BaY(BO3)2 in R-3 by DFT-r2SCAN -> V/N 14.4 Å3/atom
LaPtGe in P-6m2, #187 by DFT-r2SCAN -> V/N 23.0 Å3/atom
Sc2Pt9In in P4/mmm, #123 by DFT-r2SCAN -> V/N 15.9 Å3/atom
chalconatronite (Na2Cu(CO3)2·3H2O) by r2SCAN+U+rVV10 -> V/N 9.8 Å3/atom; vs lab value: volume 10.18 Å³/atom (293 K, diffraction)
NiIn3 in Cmcm, #63 by DFT-r2SCAN -> V/N 20.0 Å3/atom
CdHfO3 in Pnma by DFT-r2SCAN -> V/N 12.4 Å3/atom
YSc2Mg in P4mm, #99 by DFT-r2SCAN -> V/N 26.4 Å3/atom
Ti6SnBi2 in P-62m, #189 by DFT-r2SCAN -> V/N 19.8 Å3/atom
TaMnPd6 in P4/mmm, #123 by DFT-r2SCAN -> V/N 15.1 Å3/atom
Cs3K2CeF9 in P-3m1, #164 by DFT-r2SCAN -> V/N 23.0 Å3/atom
Ba(SCN)Cl in P2_1/m, #11 by DFT-r2SCAN -> V/N 23.6 Å3/atom; vs lab value: volume 23.32 Å³/atom (diffraction)
Li2DyIO6 in R-3, #148 by DFT-r2SCAN -> V/N 11.5 Å3/atom